crystal & symmetry & system & method & remark & result & measured \\
\hline
tetragonal Al2Si5P3 & No. 119 & - & PBEsol, Reuss's bound at 300 K & - & Reuss lower bound on the bulk modulus at T = 300 K from GGA-PBEsol 86.4 GPa & - \\
orthorhombic Ba2MgP2 (barium magnesium phosphide) & No. 72 & - & HSE06 & - & theoretical smallest valence-to-conduction band separation at the same k-point 1.26 eV & - \\
Rb2KScBr6 & Fm-3m & - & r²SCAN+rVV10 & - & net spin moment 0.00 μB/atom & - \\
paralaurionite (lead hydroxychloride) & - & - & r²SCAN+rVV10 & - & Brillouin figure (n⁷p²/ρv)_max 433.9 10⁻⁹ m² s/kg; pressure derivative of the average refractive index (dn/dP) 21.16 10⁻³ per GPa; highest photoelastic stress coefficient 23.03 per TPa; maximum acousto-optical figure of merit n⁶p²/(ρv³) for longitudinal sound waves 35.1 10⁻¹⁵ s³/kg & - \\
HfRh2Be & Fm-3m & - & r2SCAN & - & theoretical density 11.55 g/cm3; DOS at EF 0.098 per eV per atom & - \\
MgIn2 & I4/mmm & temperature: 300 & PET-OMAD, anharmonic (SCPH), static frequency at 300 K (on a structure that the potential relaxed and DFT didn't) & - & static frequency of the lowest-lying zone-centre optic mode at 300 K by SCPH with a machine-learning interatomic potential 46 cm^-1 & - \\
Pb4MgIn2O8 & P-1 & - & r2SCAN & - & low-frequency dielectric constant 16.7 & - \\
orthorhombic rubidium peroxide (Rb2O2) & No. 71 & - & r2SCAN & - & theoretical density 3.81 g/cm3; decomposition energy ΔEd (compound minus competing phases) -93 meV atom⁻¹; atomization energy per atom 2.92 eV per atom & density = 3.8 g/cm³ (orthorhombic, 298 K) \\
monoclinic zinc orthotitanate (Zn2TiO4) & No. 9 & - & r2SCAN & - & theoretical smallest valence-to-conduction band separation at the same k-point 2.42 eV & Zn2TiO4 (cubic inverse spinel, Fd-3m): optical gap = 3.56 eV (direct Tauc plot, phase assigned within multiphase powder, diffuse reflectance Tauc plot) \\
monoclinic LiSmP4O12 & No. 15 & - & r2SCAN & 4f moments left out & net spin moment 0.00 μB/atom & - \\
orthorhombic Ho2SeS2 & No. 71 & - & r2SCAN & - & hole deformation potential 2.3 eV; maximum p-type thermoelectric figure of merit at 300 K (assumed κL) 0.40; μh (AMSET, 300 K, second-best axis) 26 cm²/Vs; relative contribution of polar optical phonons to hole scattering in the pure crystal at 300 K 97 %; p-type conductivity at p = 10¹⁹ cm⁻³ and 300 K (AMSET) 58 S/cm; μh (p = 10¹⁹ cm⁻³, 300 K, AMSET) 36 cm²/Vs & - \\
monoclinic lithium metaborate (LiBO2) & No. 14 & - & HSE06 & - & theoretical smallest valence-to-conduction band separation at the same k-point 7.46 eV & optical gap = 7.56 eV (vacuum-UV transmission cutoff) \\
orthorhombic thulium(III) sulfide (Tm2S3) & No. 62 & - & r2SCAN & - & ΔHf -2.37 eV per atom & - \\
Ba3PbO4 & R3m & - & the Bethe-Salpeter equation (on r²SCAN's bands) & - & S1 exciton binding energy (BSE) 0.399 eV; splitting between the lowest singlet and the lowest bright exciton 0.000 meV; total oscillator strength of the lowest bright exciton 2.87 per nm³; first bright exciton's oscillator strength in its most strongly absorbed polarisation 4.3 per nm³; singlet–triplet energy gap ΔEST 300.3 meV & - \\
rhombohedral Hg7As6O18 & No. 155 & - & r2SCAN & - & theoretical density 7.46 g/cm3; decomposition energy ΔEd (compound minus competing phases) 19 meV atom⁻¹; atomization energy per atom 3.31 eV per atom & - \\
orthorhombic potassium tetrafluoroborate & - & - & r²SCAN+rVV10 & - & wavenumber of the lowest optical phonon at the Γ point 50 cm^-1; highest zone-centre vibrational frequency including the LO shift 1181 cm^-1 & - \\